Simulation summary

AlO(OH) (Pmn21) by r²SCAN => volume 7.0 Å³ per atom [measured: volume = 7.05 Å³/atom (diffraction)]
σ-AlTa2 (P42/mnm, #136) by r²SCAN => energy of formation -0.30 eV per atom [measured: formation enthalpy = -34.2 kJ/mol (298 K, Knudsen effusion mass spectrometry)]
FeMoO7Sr3 (I4mm, #107) by r2SCAN+U => net moment 0.00 μB per atom
PuSb (P4/mmm) by r²SCAN => energy of formation -0.93 eV per atom [measured: PuSb (Fm-3m): formation enthalpy = -150 kJ/mol, or -0.77732 eV/atom (298 K)]
In3Se4 (Fd-3m, #227) by Meep, on r2SCAN => wire-grid extinction ratio at 365 nm 19.6 dB, wire-grid transmittance at 365 nm 71 %
ordered Hf0.5Ti0.5N (R-3m, #166) by r²SCAN => mean ε2 of the transitions between bands from 800 to 2500 nm 22.2, mean absorption of a small sphere in water from 700 to 1350 nm 1.76 μm² per μm³, mean absorption of a small sphere in water from 400 to 700 nm 51.6 μm² per μm³
gallium niobate (C2/m, #12), temperature: 300 by HSE => lattice thermal conductivity along c at 300 K by the Boltzmann equation in HSE06 8.39 W/(m K)
As2IrSr (Cmcm, #63) by r²SCAN => density 8.33 g/cm³, energy above competing phases 52 meV/atom, cohesive energy 4.48 eV/atom, states at Fermi level 0.40 per eV per atom
double perovskite Ba2MoNiO6, temperature: 300 by Boltzmann equation in r2SCAN+U (remark: without scattering by spins) => mean lattice thermal conductivity at 300 K by the Boltzmann equation in r2SCAN+U 6.57 W/(m K), lattice thermal conductivity in its worst direction at 300 K by the Boltzmann equation in r2SCAN+U 6.57 W/(m K), ratio of the best direction's lattice thermal conductivity to the worst's at 300 K by the Boltzmann equation in r2SCAN+U 1.00
Zn2VN3 (Cmc21) by perturbation theory (r2SCAN) => electronic permittivity, as AMSET was given it 8.1
CdIrF6 (R-3) by r²SCAN => bulk modulus 29 GPa
Cs2PdBi2 (Cmcm) by HSE => computed least direct gap 1.29 eV, density 6.19 g/cm³, energy above competing phases -59 meV/atom
BaY2NiO5 (Immm) by HSE => free path beyond which half of the heat is carried at 300 K by the Boltzmann equation in HSE06 6.3 nm, share of the heat-carrying phonons' scattering that is by four-phonon collisions at 300 K by the Boltzmann equation in HSE06 14.7 %
titanium dioxide (P-3m1, #164) by a fit to the RPA's screening (on r2SCAN's bands) => inverse range of the screening 1.37 Å⁻¹
Ag2GeSrTe4 (I222, #23) by r2SCAN+rVV10 => volume 30.4 Å³ per atom
Fe2S5Sc2(010) slab (Cmc21, #36) by r²SCAN => surface energy 0.29 J/m²
CdMgP4Sn2 (I-4, #82) by r²SCAN => shear modulus 30 GPa, Young's modulus 79 GPa
tetradymite-type Sb2SeTe2 (R-3m, #166) by r2SCAN+rVV10 => energy of formation -0.20 eV per atom
beta-tellurium trioxide by r²SCAN => density 6.32 g/cm³, energy above competing phases -52 meV/atom, cohesive energy 3.63 eV/atom [measured: density = 5.08 g/cm³ (288 to 298 K)]
GeIn2Se (I-42d, #122) by r²SCAN => computed least direct gap 0.17 eV
Pd13Te2 (C2/m, #12) by r²SCAN => shear modulus 28 GPa, Young's modulus 80 GPa
CuGd3O6 (P-1, #2), temperature: 300 by HSE => share of the heat-carrying phonons' scattering that is by four-phonon collisions at 300 K by the Boltzmann equation in HSE06 14.0 %, free path beyond which half of the heat is carried at 300 K by the Boltzmann equation in HSE06 19.7 nm
η-Cu2OTi4(110) slab by r²SCAN => surface energy 2.18 J/m²
Rb2MoO4 (C2/m) by r²SCAN => bulk modulus 29 GPa